Calculated properties

With vdW-DF-cx, we obtain for monoclinic ordered SrMg₀.₅Cd₁.₅InSn (C2, monoclinic) (remark: doubtful: it includes the strain energy of another functional's geometry) a mixing energy relative to SrMg₂InSn and SrCd₂InSn in the I4mm structure of -5.711 meV atom⁻¹.

With DFT-LDA, we obtain for VIrSb (F-43m) (at 2.5 GPa) a D(E) averaged from about 0.2 eV below to about 0.2 eV above EF of 0.821 states/eV per atom, a ⟨vF⟩ of 2.191 10⁵ m/s, a spin polarization near the Fermi level of 80.48 % and a maximum local spin moment of 0.998 μB.

With HSE06 hybrid DFT, we obtain for tetragonal ordered MgMnSn₀.₇₅Ge₀.₂₅ (I4mm, tetragonal) a magnetic moment of 1.41 μ_B/atom.

With SCAN, we obtain for orthorhombic K₂PtP₂ (Cmcm, orthorhombic) (remark: doubtful) an electron effective mass of 0.82 m_e.

With r²SCAN+D3(BJ), we obtain for CSe2 (R-3c) a density ρ of 3.195 g/cc, a mean distance to the closest neighbouring atom of 1.691 Å, a lattice parameter a of 12.43 Å, a lattice constant c of 15.85 Å and an avg. 1NN shell distance (Se site) of 1.691 Å.

With PBEsol+SOC, we obtain for Fe9AlZn2 (P-3m1) a magnetic moment of 1.80 μ_B/atom.

Calculations on ZrSn3Te7Se (Pm) with rev-vdW-DF2 (remark: doubtful: it includes the strain energy of another functional's geometry) yield a mixing energy relative to ZrSn₃Se₈ and ZrSn₃Te₈ in the P2/m structure of -5.911 meV atom⁻¹.

Calculations on tetragonal CuScCl₄ (I-4, tetragonal) with DFT (PBEsol) (remark: without LO-TO splitting) yield an ω_max(Γ) of 369 cm-1.

Calculations on tetragonal BaAl₂Ga₂ (I4/mmm, tetragonal) with HSE06 hybrid DFT yield a formation enthalpy of -0.43 eV/atom.

Calculations on tetragonal Cs₂RbTlCl₄ (I4/mmm, tetragonal) (-2% uniaxial strain along [001]) with PET-OMAD-S (machine-learned potential) yield an elastic strain energy of 1.873 meV atom⁻¹ and a uniaxial stress (tension positive) of -0.836 GPa.

With SevenNet-0 (machine-learned potential), we obtain for rhombohedral SrThCl₆ (R-3, rhombohedral) (+0.75% shear strain between [11-20] and [0001]) (remark: doubtful: it relaxed to a cell whose proportions differ from the given one's by over 8%) an elastic strain energy of 0.035 meV atom⁻¹ and a shear stress component of 0.042 GPa.

Calculations on tetragonal Sb₂O₂Se (I4/mmm, tetragonal) with DFT-LDA yield a frequency of the lowest Γ-point optical mode (negative values denote imaginary frequencies) of -53.75 cm-1.

Calculations on tetragonal CaHfN₂ (P4/nmm, tetragonal) with mBEEF yield a hole conductivity effective mass (directional harmonic mean) of 0.658 m_e.

With DFT (PBEsol), we obtain for tetragonal ordered Mg₀.₅Cd₀.₂₅Zn₀.₂₅O (P-42m, tetragonal) a volume of 12.9 Å³ per atom.

With r2SCAN meta-GGA, we obtain for orthorhombic ordered VGe₀.₅Sn₀.₅ (Pmm2, orthorhombic) a volume of 19.3 Å³ per atom.

Calculations on ScZr2MgN (P4/mmm) (+2.4% biaxial strain in the (001) plane) with PET-OMat-S (machine-learned potential) yield an elastic strain energy of 15.90 meV atom⁻¹ and a direction-averaged in-plane stress σip (positive for tension) of 5.489 GPa.

With DFT (PBEsol), we obtain for trigonal NaInSe₂ (P-3m1, trigonal) a computed energy band gap of 1.01 eV.

With SevenNet-0 (machine-learned potential), we obtain for tetragonal Sc₃Zn₂Cd (P4/mmm, tetragonal) (remark: without LO-TO splitting) an ω_max(Γ) of 165 cm-1.

With r2SCAN meta-GGA, we obtain for triclinic BaSbO₃ (P-1, triclinic) a highest Γ-point phonon frequency of the simulation cell of 606.2 cm-1.

Calculations on trigonal ordered Ba₀.₅Ca₀.₅AgZn (P-3m1, trigonal) with optB88-vdW (remark: without LO-TO splitting) yield an ω_max(Γ) of 187 cm-1.

Calculations on GaIn3As4 (Pmn21) with HSE03 yield a computed minimum direct band gap of 0.405 eV. When GaIn3As4 (alloy, F-43m) is measured, the band gap is 0.57 eV (13 K, photoluminescence).

Calculations on rhombohedral ZnGeN₂ (R-3m, rhombohedral) (-1% biaxial strain in the (10-10) plane) with PBEsol on HSE06 bands+SOC yield an isotropic average of the electron mobility at T = 300 K of 234.7 cm² V⁻¹ s⁻¹, an electron mobility μn (avg. in strained plane, T = 300 K) of 215.4 cm² V⁻¹ s⁻¹, a cross-plane electron mobility (normal to the strained plane, 300 K) of 273.2 cm² V⁻¹ s⁻¹, a directionally averaged hole mobility at 300 K of 71.69 cm² V⁻¹ s⁻¹, a mean mobility of holes parallel to the strained plane at 300 K of 79.05 cm² V⁻¹ s⁻¹ and a hole mobility perpendicular to the strained plane at 300 K of 56.97 cm² V⁻¹ s⁻¹. When ZnGeN2 (phase not stated) is measured, the electron mobility is 17 cm²/(V s) (highest obtained, unintentionally n-type, defective film on sapphire).

Calculations on rock-salt CdO (+1.6% biaxial strain in the (001) plane) with r2SCAN meta-GGA yield a frequency of the lowest Γ-point optical mode (negative values denote imaginary frequencies) of 220.2 cm-1.

With DFT (PBEsol), we obtain for tetragonal AuSn₂In (P4/mmm, tetragonal) a volume of 23.3 Å³ per atom.